DFT results

Crystal & Symmetry & System & Functional & Result & experiment \\
\hline
B11 CuTi & - & - & GGA-PBE & volume 14.5 Å³/atom & volume = 14.22 Å³/atom (diffraction) \\
tetragonal Ir2CoTi & P4mm, no. 99 & - & GGA-PBE & density of states within about 0.2 eV of the Fermi level 1.044 states/eV per atom; mean Fermi velocity 2.413 10⁵ m/s & - \\
Ti2VCN2 & I4mm & - & GGA-PBEsol & density of states within about 0.2 eV of the Fermi level 0.444 states/eV per atom; shear modulus (Hill average) 209.7 GPa; Young's modulus (Hill average) 510.2 GPa; elastic constant C11 567.5 GPa; elastic constant C12 217.8 GPa; elastic constant C13 123.4 GPa & - \\
tetragonal InScBiN3 & I4mm, no. 107 & on the lattice of YScInN3 & PW91 & theoretical band gap 0.00 eV & - \\
cubic PtHfSi & F-43m, no. 216 & -1.5% biaxial strain in the (111) plane & GGA-PBEsol & shear modulus (Hill average) 72.03 GPa; Young's modulus (Hill average) 191.6 GPa; energy relative to the unstrained cell 8.648 meV/atom; mean in-plane stress, positive in tension -4.738 GPa; Poisson's ratio (Hill average) 0.330 & - \\
L12 Sn3La & - & on the lattice of LaPb3 & r²SCAN & density of states within about 0.2 eV of the Fermi level 0.615 states/eV per atom & - \\
hexagonal ZnS & - & +1.5% biaxial strain in the (0001) plane & GW (G0W0 from PBEsol) & theoretical band gap 3.35 eV & unstrained ZnS (2H, P63mc): band gap = 3.91 eV (2 K, gap at Gamma) \\
rhombohedral AlBP2 & R3m, no. 160 & -1% uniaxial strain along [11-20] & HSE & theoretical band gap 1.01 eV & - \\
hcp Cd & P63/mmc & +0.8% uniaxial strain along [0001] & r²SCAN & density of states within about 0.2 eV of the Fermi level 0.205 states/eV per atom; mean Fermi velocity 15.05 10⁵ m/s & - \\
Ti & P6/mmm & -1.5% biaxial strain in the (0001) plane & GFN1-xTB (tight binding) & lowest optical phonon at the zone centre (negative if imaginary) -61.23 cm⁻¹ & - \\
MoAl5 & P6322 & - & GGA-PBEsol & density of states within about 0.4 eV of the Fermi level 0.200 states/eV per atom; shear modulus (Hill average) 100.0 GPa; Young's modulus (Hill average) 237.7 GPa; elastic constant C11 244.7 GPa; elastic constant C12 64.97 GPa; elastic constant C13 60.47 GPa & - \\
cubic WNb & Pm-3m, no. 221 & - & GGA-PBE & density of states within about 0.4 eV of the Fermi level 0.680 states/eV per atom; energy of mixing from Nb and W in the Im-3m structure -43.93 meV/atom & - \\
InAlN2 & R-3m & -1% biaxial strain in the (0001) plane & LAK & theoretical band gap 2.89 eV & Al0.5In0.5N (alloy, wurtzite, P63mc): optical gap = 2.56 eV (film, sputtered on sapphire, degenerate n-type 10^20-10^21 cm-3, Burstein-Moss shifted) \\
C15 Mo2Zr & Fd-3m, no. 227 & - & WC & volume 17.9 Å³/atom & volume = 17.92 Å³/atom (diffraction) \\
rhombohedral Y2C & R-3m, no. 166 & -2% biaxial strain in the (0001) plane & GGA-PBEsol & resistivity from phonons at 300 K (in the basal plane) 33.07 μΩ cm; resistivity from phonons at 300 K (along c) 82.25 μΩ cm; electron-phonon coupling constant λ 0.290; electrons' mean free path at 300 K 4.821 nm & unstrained Y2C (R-3m): resistivity = 446 μΩ cm (293 K) \\
beta-Li3Sb & - & -0.8% biaxial strain in the (001) plane & MS2 & volume 17.1 Å³/atom & unstrained Li3Sb (Fm-3m): volume = 17.75 Å³/atom (diffraction) \\